Calculations on the rubidium titanium vanadium oxide RbTiV2O7 (P2/c, No. 13) with PBE+U yield a calculated gap between filled and empty bands at the mesh's k-points, which can be wider than the band gap (0 if under 0.1 eV) of 0.00 eV. With LDA, we obtain for ZrTiSi2 (Pmn21) (+3% uniaxial strain along [100]) a density of states within about 0.2 eV of the Fermi level of 0.305 states/eV per atom. With PBE+D3, we obtain for P-gold(I) bromide (under biaxial strain of -1.2% in the (001) plane) a volume of 26 Å³ per atom. In the lab, unstrained AuBr (P42/ncm) shows a volume of 28.02 Å³/atom (diffraction). With PBEsol, we obtain for NiAs-type SnCu (P63/mmc, No. 194) (-4.5% uniaxial deformation along [0001], cell otherwise fixed) (remark: without LO-TO splitting) a highest zone-center phonon of 300 cm⁻¹. With PBE, we obtain for the cobalt ruthenium platinum silicide Co2RuPtSi8 (Pmm2, No. 25) a formation energy of -0.4 eV per atom. Calculations on Cr3SiO8 (Pmmm, No. 47) with PET-OMat-S (machine-learned potential) yield a bulk modulus of 215 GPa. Calculations on a sheet of vanadium tin platinum sulfide VSn2PtS8 (biaxially strained in plane by +0.8%) with PBE yield a work function of 5.9 eV. With PBEsol, we obtain for the Ta-Mo compound TaMo3 (Cmmm, No. 65) a calculated band gap of 0.0 eV. Calculations on InB3P4 (P-43m, No. 215) with PBE yield a volume of 15 Å³ per atom. Calculations on Sn3SiGe4 (Cm, No. 8) (under biaxial strain of -0.5% in the (001) plane) with PBE0 (remark: doubtful: the k-mesh, or the interpolation on it, may be too coarse) yield a calculated smallest direct gap of 0.479 eV. Calculations on MoSeTe (P-6m2, No. 187) (under biaxial strain of -3% in the (0001) plane) with HSE06@PBE yield a calculated band gap of 0.8 eV. With PBE, we obtain for MnCoNi6 (P4/mmm) (-1.5% uniaxial strain along [001]) a lattice constant a of 3.564 Å, a lattice constant c of 7.006 Å, a density of 8.694 g/cm³, a mean distance to the nearest neighbour of 2.482 Å, a shortest distance from Ni to its first shell of neighbours of 2.470 Å and a longest distance from Ni to its first shell of neighbours of 2.528 Å. With PBEsol, we obtain for the lanthanum tungsten oxide La2WO6 (I-42m, No. 121) a lattice constant a of 4.255 Å, a lattice constant c of 16.22 Å, a density of 6.306 g/cm³, a mean distance to the nearest neighbour of 2.064 Å, a shortest distance from W to its first shell of neighbours of 1.788 Å and a longest distance from W to its first shell of neighbours of 1.788 Å. With MACE-MPA-0 (machine-learned potential), we obtain for In2O3 (indium oxide) (P3121, No. 152) (under biaxial strain of -1% in the (11-20) plane) a volume of 13 Å³ per atom. Experimentally, unstrained In2O3 (R-3c) has a volume of 12.61 Å³/atom (diffraction). With PBEsol, we obtain for the hafnium niobium carbide Hf5Nb3C8 (P4/mmm, No. 123) (under biaxial strain of -0.75% in the (100) plane) a volume of 12 Å³ per atom. Calculations on a sheet of SnO2 (tin dioxide) (+1% in-plane uniaxial strain perpendicular to the shortest lattice vector) with vdW-DF2 yield an ionization energy of 8.6 eV. With PBEsol, we obtain for a sheet of tin platinum selenide SnPtSe4 (biaxially strained in plane by +1.5%) a calculated band gap of 0.9 eV. With PBE, we obtain for the sodium niobium oxide Na3NbO8 (I-42m, No. 121) (remark: doubtful) a hole mass (harmonic mean over directions) of 5.684 m_e. Calculations on Pt2NiAg2Cu7 (Pmm2) (-1% biaxial strain in the (001) plane) with SevenNet-l3i5 (machine-learned potential) yield a volume of 13 Å³ per atom. Calculations on the lanthanum scandium indium oxide La2ScInO6 (P21/c, No. 14) with PBEsol yield a calculated smallest direct gap of 4.240 eV. With PBEsol, we obtain for the lithium hafnium oxide Li8HfO6 (R-3, No. 148) a lattice constant a of 5.443 Å, a lattice constant c of 15.35 Å, a density of 4.173 g/cm³, a mean distance to the nearest neighbour of 1.925 Å, a shortest distance from O to its first shell of neighbours of 1.876 Å and a longest distance from O to its first shell of neighbours of 2.384 Å. With PBEsol, we obtain for FeAu2Ni (P4/mmm) (remark: not the ground state) a density of states within about 0.2 eV of the Fermi level of 1.306 states/eV per atom, a spin polarisation near the Fermi level of -74.59 % and a largest spin moment on one atom of 2.989 μB. With PBEsol, we obtain for SnSi4C5 (R3m) (+2.4% biaxial strain in the (11-20) plane) a lattice constant a of 3.225 Å, a lattice constant c of 40.15 Å, a density of 4.076 g/cm³, a mean distance to the nearest neighbour of 1.934 Å, a shortest distance from Si to its first shell of neighbours of 1.882 Å and a longest distance from Si to its first shell of neighbours of 1.975 Å. With PBEsol, we obtain for K2NiF4-type La2NiO4 a density of 6.861 g/cm³, a mean distance to the nearest neighbour of 2.178 Å, a lattice constant a of 3.913 Å, a lattice constant c of 12.66 Å and a mean distance from the Ni site to its 4 nearest neighbours of 1.957 Å. In experiments on it, a = 3.855, c = 12.652 Å (K2MgF4 type). In experiments on La2NiO4 (Fmmm), the density is 7.02 g/cm³ (powder, 298 K, from literature cell parameters, X-ray density). With PET-MAD-S 1.6 (machine-learned potential), we obtain for the gallium aluminum arsenide Ga5Al3As8 (P3m1, No. 156) (P3m1-ordered, unlike-pair fraction 12%) a formation energy of -0.5 eV per atom. With PBEsol+D3(BJ), we obtain for anti-CdCl2-type Cs2O (R-3m) (+2.4% biaxial strain in the (0001) plane) an energy relative to the unstrained cell of 2.762 meV/atom and a mean in-plane stress, positive in tension of 0.626 GPa. Calculations on La2TiScO6 (R-3) with PBE yield a largest spin moment on one atom of 0.674 μB. With revPBE, we obtain for LaO (lanthanum monoxide) (Fm-3m, No. 225) a calculated band gap of 0.0 eV. Experiment gives it a band gap of 0 eV (NaCl type, metallic, no gap). Calculations on the calcium gold nitride Ca2AuN (Fm-3m, No. 225) (pressurized to 2.5 GPa) with r2SCAN yield a lattice constant a of 6.642 Å, a density of 6.599 g/cm³, a mean distance to the nearest neighbour of 2.876 Å, a shortest distance from Ca to its first shell of neighbours of 2.876 Å, a longest distance from Ca to its first shell of neighbours of 2.876 Å and a change in volume of -3.240 %. With LDA, we obtain for Sb2S2Te (I41md, No. 109) a calculated smallest direct gap of 1.385 eV. Calculations on the potassium tantalum sulfide KTaS3 (R3c, No. 161) with PET-OMAD-S+D3(BJ) (machine-learned potential) (remark: doubtful) yield a volume of 21 Å³ per atom. With SCAN, we obtain for the yttrium scandium gallium nitride YSc3Ga3N7 (R3m, No. 160) (with the lattice vectors of YSc3In3N7) an electron effective mass of 0.42 electron masses.